| crystal | space group | system | theory | remark | atomic volume [A^3/atom] | experiment |
|---|---|---|---|---|---|---|
| L12 Pt₃Ni | - | - | r²SCAN | not the ground state | 14.3 | - |
| V₂N₃ | #164 | - | GGA-PBEsol | - | 8.3 | - |
| AuTlSe2 | I-4m2 | -1% biaxial strain in the (001) plane | r²SCAN | - | 25.7 | - |
| Mn₃Sn | #194 | +0.5% biaxial strain in the (0001) plane | GGA-PBEsol | - | 13.3 | - |
| CsCl-type MgSc | - | - | MACE-MPA-0 (machine-learned potential) | - | 23.2 | - |
| ordered CdCl₁.₅Br₀.₅ | #187 | - | PET-OMAD-S+D3(BJ) (machine-learned potential) | - | 29.1 | - |
| Mn | Im-3m | - | PET-OMat-S (machine-learned potential) | - | 11.3 | Mn (I-43m): volume 12.20 Å³/atom (diffraction) |
| SrMgCl₄ | #36 | - | GGA-PBE | - | 26.1 | - |